crystal, symmetry, system, expt., theory, remark, result
alpha-cristobalite SiO2, #92, -, SiO2 (phase not stated): band gap = 9.0 eV (300 K), PBE+D3, -, calculated E_gap 5.60 eV
Sb, #221, P = 1 GPa, Sb (Pm-3m) at ambient pressure: volume = 31.55 Å³/atom (diffraction), PET-OMat-S (machine-learned potential), -, V/N 29.1 Å3/atom
spinel MnCr2S4, Fd-3m, -, volume = 18.45 Å³/atom (diffraction), r²SCAN+rVV10, not the ground state, V/N 18.4 Å3/atom
BiRuO3, R3c, -0.75% uniaxial strain along [0001], -, SevenNet-l3i5 (machine-learned potential), -, V/N 12.8 Å3/atom
In4AlN5, #166, -, -, MACE-MPA-0 (machine-learned potential), without LO-TO splitting, top zone-centre optical mode 584 cm^-1
Ga2TeSe, #160, -, -, revPBE+D3(BJ), without LO-TO splitting, top zone-centre optical mode 295 cm^-1
α-FeF3, -, -, volume = 12.98 Å³/atom (diffraction), DFT (PBEsol), -, V/N 13.1 Å3/atom
Chevrel-phase Mo6InSe8, -, +2% isotropic strain within the (0001) plane, -, GFN1-xTB (tight binding), -, electronic density of states near the Fermi level (within about 0.4 eV) 0.793 states/eV per atom; energy difference ΔE with respect to the unstrained lattice 7.495 meV per atom; avg. in-plane stress (+ = tension) 2.470 GPa
NiSi2, Fm-3m, -3% uniaxial strain along [110], -, DFT (PBEsol), -, minimum optical phonon frequency ω_min at the Γ point (imaginary modes negative) 302.7 cm^-1
W3MoO12, #107, +2.4% isotropic strain within the (001) plane, -, SevenNet-l3i5 (machine-learned potential), -, energy difference ΔE with respect to the unstrained lattice 23.51 meV per atom; avg. in-plane stress (+ = tension) 10.59 GPa
Fe2Mo, #194, +2% isotropic strain within the (10-10) plane, -, PET-OMat-S (machine-learned potential), -, V/N 12.5 Å3/atom
MgS, #186, -1.5% isotropic strain within the (0001) plane, -, DFT (PBEsol), -, calculated lowest direct band-gap energy E_dir 3.365 eV
ScBi2GaO6, #148, -, -, DFT (r2SCAN), -, calculated lowest direct band-gap energy E_dir 3.155 eV
SnSi2O6, C2, -, -, rigid-ion Morse (force field), -, bulk modulus K 22 GPa
SbNbSe4, #65, -, -, DFT (r2SCAN), doubtful: it includes the strain energy of another functional's geometry, enthalpy of formation -0.38 eV/atom
Al2B4N5Sb, #8, -, -, r²SCAN+rVV10, "doubtful: the cells may differ in a second way, such as a distortion that only some of them made, so their differences needn't come from the stated change", electronic density of states near the Fermi level (within about 0.4 eV) 0.080 states/eV per atom
Al2PBi, R3m, +1.5% biaxial strain in the (11-20) plane, -, DFT (PBE), -, strain perpendicular to the (11-20) plane -0.909 %
SiGe2C, #156, -, -, rev-vdW-DF2, -, calculated density 4.652 g/cm3; average nearest-neighbour interatomic distance 2.100 angstrom; lattice parameter a 3.123 angstrom; c-axis length 7.836 angstrom; average Si-site bond length (first coordination sphere) 2.511 angstrom
B2 CoAl, Pm-3m, "+1% biaxial strain in the (110) plane, other dimensions held", -, EAM (force field), without LO-TO splitting, top zone-centre optical mode 365 cm^-1
In2GaAlS6, #187, -, -, GLLB-SC, -, hole effective mass m_h* harmonically averaged over directions 1.159 m0
Sr2AlTaO6, #123, -, -, DFT (PBE), doubtful: it includes the strain energy of another functional's geometry, enthalpy of formation -3.06 eV/atom
MnMoCN, #187, sheared by +2.25% between the [0001] and [1-100] axes, -, DFT (PBEsol), -, average nearest-neighbour interatomic distance 2.051 angstrom; min. N–1NN distance 2.055 angstrom; longest N–X distance (X = first-shell neighbor) 2.142 angstrom
Na2La2Si3O10, #139, -2.4% isotropic strain within the (001) plane, -, DFT (PBE), -, CBM effective mass 1.20 m0
Zn2NBr, #156, -, -, PET-OMAD-S+D3(BJ) (machine-learned potential), -, bulk modulus K 58 GPa
CdBr2, -, 2D form, -, DFT (PBEsol), -, CBM effective mass 0.35 m0
B3 AlSb, -, "ε = +3% along [001], all other strain components zero", "unstrained AlSb (zincblende, F-43m): smallest direct gap = 2.3 eV (0 K, at zone centre)", DFT (PBE), -, calculated lowest direct band-gap energy E_dir 1.258 eV
YSc6N7, #12, -1% isotropic strain within the (010) plane, -, DFT (PBE), -, energy difference ΔE with respect to the unstrained lattice 3.317 meV per atom; avg. in-plane stress (+ = tension) -4.483 GPa
Mg2TiSiO6, R3, "+3% uniaxial strain along [0001], other dimensions held", -, PBE0, -, calculated E_gap 5.84 eV
cubic HfO2, -, -, -, DFT (r2SCAN), doubtful: it includes the strain energy of another functional's geometry, total-energy difference E − E_P21/c 75.31 meV per atom
InGa2Al3As6, #6, sheared by +1.5% between the [010] and [001] axes, -, DFT (PBE), -, calculated E_gap 0.75 eV
YSc2InN4, #99, P = 5 GPa, -, revPBE, -, V/N 12.6 Å3/atom
L12-ordered Cu3Ag, -, -, -, EAM (force field), without LO-TO splitting, top zone-centre optical mode 233 cm^-1